DFT results

MoVS4 [P-6m2]
functional: optB88-vdW
DOS within ~0.2 eV of E_F: 0.287 states/eV per atom
electron spin polarization in an energy window around E_F: -40.57 %
maximum local spin moment: 0.772 Bohr magnetons

Hf2SSe2Te [P3m1], -1.2% biaxial strain in the (0001) plane
functional: PBE+D3(BJ)
atomic volume: 24 Å³ per atom

Mg2TiGeO6 [R3], +1.2% biaxial strain in the (0001) plane
functional: MACE-MPA-0+D3(BJ) (machine-learned potential)
elastic strain energy: 3.635 meV atom⁻¹
mean in-plane normal stress in the tension-positive convention: 4.739 GPa

Na2BaNBr [P4/mmm]
functional: PBE+D3(BJ)
calculated energy gap: 0.0 eV

SrZrO3 [R3m]
functional: PW91
remark: doubtful: it includes the strain energy of another functional's geometry
structural energy difference relative to the Pm-3m form: -3.92 meV atom⁻¹

Cu4In3Sn [Pmm2], -2.4% uniaxial strain along [001]
functional: r²SCAN
a-axis lattice constant: 3.526 angstrom
lattice parameter b: 4.166 angstrom
lattice constant c: 9.573 angstrom
ρ: 8.470 g/cm3
⟨d_NN⟩: 2.595 angstrom
shortest Sn nearest-neighbour distance: 2.668 angstrom

BeBrCl [Pbam], -3% uniaxial strain along [001]
functional: PBE+D3(BJ)
harmonic average of the effective mass of holes over crystal directions: 2.366 m_e
elastic strain energy: 3.879 meV atom⁻¹
uniaxial stress (+ tensile, − compressive): -1.601 GPa

SnCuPF [P4/mmm]
functional: PBE
a-axis lattice constant: 3.975 angstrom
lattice constant c: 4.525 angstrom
ρ: 5.395 g/cm3
⟨d_NN⟩: 2.262 angstrom

TaW [P2/m], +0.5% uniaxial strain along [100]
functional: PET-MAD-S 1.6 (machine-learned potential)
elastic strain energy: 0.267 meV atom⁻¹
uniaxial stress (+ tensile, − compressive): 1.007 GPa

TaTiSe4 [P-3m1]
functional: PBE+D3(BJ)
calculated energy gap: 0.0 eV

KLaTi2O6 [P4/mmm], -1.6% biaxial strain in the (001) plane
functional: PET-OMat-S (machine-learned potential)
elastic strain energy: 6.261 meV atom⁻¹
mean in-plane normal stress in the tension-positive convention: -5.250 GPa

PbCd2S3 [Cc], -1.2% uniaxial strain along [010]
functional: RPBE
electron effective mass m*: 0.71 m_e

SnGeN2 [I-42d], at 9 GPa
functional: PBE
atomic volume: 14 Å³ per atom

MoSeTe [P-6m2]
functional: r²SCAN
electron effective mass m*: 0.68 m_e

YSc2InP4 [I4/mmm]
functional: PET-MAD-S 1.6 (machine-learned potential)
compression modulus: 91 GPa

WMo3Se8 [P-6m2], +0.5% uniaxial strain along [1-100]
functional: GFN1-xTB (tight binding)
elastic strain energy: 0.202 meV atom⁻¹
uniaxial stress (+ tensile, − compressive): 0.653 GPa

TaCrH [Amm2]
functional: LDA
DOS within ~0.2 eV of E_F: 0.618 states/eV per atom
⟨v_F⟩: 3.785 10⁵ m/s

CuCo2AlO4 [C2/m]
functional: PET-OMAD-S (machine-learned potential)
min. optical phonon freq. at Γ (imag. as negative): 101.4 cm⁻¹

EuCaHfTiO6 [F-43m]
functional: LAK
maximum local spin moment: 6.443 Bohr magnetons

Zn3V2O8 [Cmce], +0.8% biaxial strain in the (100) plane
functional: r²SCAN
remark: doubtful
electron effective mass m*: 3.21 m_e

LiLaZn4Ge4 [P4mm], +1.5% uniaxial strain along [110]
functional: PET-OMAD-S (machine-learned potential)
atomic volume: 19 Å³ per atom

Cd8Se3Te5 [Pm], Pm order with 33% unlike pairs
functional: HSE06
remark: doubtful: it includes the strain energy of another functional's geometry
configurational energy relative to the ordered Pm structure containing 46% unlike pairs: -0.525 meV atom⁻¹

hexagonal InGaO3 [P6_3/mmc]
functional: MACE-MPA-0 (machine-learned potential)
elastic stiffness coefficient c44: 88.55 GPa
Poisson's ratio (Voigt–Reuss–Hill average): 0.309
aggregate compressional wave velocity V_P: 6.289 km/s
transverse wave speed c_T in a polycrystalline solid: 3.308 km/s
Debye temperature Θ_D from the average sound velocity: 480.9 K

tetragonal ZrOS, -1.5% biaxial strain in the (001) plane
functional: LDA
atomic volume: 13 Å³ per atom
experiment: unstrained ZrOS (P213): volume = 15.40 Å³/atom (diffraction)